Computed values

| crystal | symmetry | case | experimental value | method | remark | result |
|---|---|---|---|---|---|---|
| indium monoantimonide | I41/amd, #141 | - | - | GGA-PBEsol | - | ρλ along the c-axis 7.810 10⁻¹⁶ Ω m² |
| ordered Hf0.5Zr0.25Ti0.25SSe | C2/m, #12 | - | - | DFT-LDA | - | V/N 21.3 A^3/atom |
| AlGa3N3P | Cm, #8 | - | - | BEEF-vdW | - | ΔE_f -0.41 eV atom⁻¹ |
| ordered In0.5Al0.5P | Pmm2, #25 | - | - | PET-OMAD-S (machine-learned potential) | - | shear modulus (VRH average) 34.89 GPa; VRH-averaged elastic modulus E 90.37 GPa; ν_H 0.295; H_V (empirical estimate) 5.268 GPa; polycrystalline longitudinal sound velocity 5.686 km s⁻¹; transverse acoustic velocity v_T in polycrystalline form 3.065 km s⁻¹ |
| Ge3SeS5 | R3, #146 | - | - | HSE06+D3(BJ) | - | ΔE_f -0.37 eV atom⁻¹ |
| barium aluminum oxide | P6322, #182 | uniaxial strain ∥ [0001]: +3% | unstrained BaAl2O4 (P6322): volume 14.82 Å³/atom (diffraction) | MACE-MPA-0 (machine-learned potential) | - | V/N 15.8 A^3/atom |
| Sr2Ca4TeSe4S | C2, #5 | - | - | rev-vdW-DF2 | - | hole effective mass (harmonic mean over directions) 0.426 m_e |
| Ge6SiC | R3m, #160 | uniaxial strain ∥ [0001]: +1% | - | GGA-PBEsol | - | lowest zone-center optical phonon frequency (negative if imaginary) 54.45 1/cm |
| Ge3N2 | R-3m, #166 | - | - | HISS | without LO-TO splitting | highest-frequency Γ mode without LO–TO splitting 644 1/cm |
| β-MgAgSb | P4/nmm | - | - | GGA-PBEsol | - | electronic density of states near the Fermi level (within about 0.2 eV) 0.140 states/eV per atom |
| Ta2Rh2In | I4/mmm, #139 | - | - | optB88-vdW | doubtful: it includes the strain energy of another functional's geometry | ΔE_f -0.39 eV atom⁻¹ |
| ordered Rb0.5K1.5NaAs | P3m1, #156 | uniaxial strain ∥ [11-20]: -2% | - | GGA-PBEsol | - | calculated electronic band gap 0.16 eV |
| VRh | Cmmm, #65 | uniaxial strain ∥ [001]: +0.8% | - | GGA-PBEsol | without LO-TO splitting | highest-frequency Γ mode without LO–TO splitting 311 1/cm |
| Sc2CaSnO6 | R3, #146 | - | - | HISS+SOC | - | calculated electronic band gap 6.27 eV |
| MnPtAg | I4mm | - | - | OFR2 | - | net magnetization 1.39 μ_B/atom |
| HfRh2Ga | I4/mmm, #139 | - | - | r²SCAN+SOC | - | electronic density of states near the Fermi level (within about 0.4 eV) 0.539 states/eV per atom |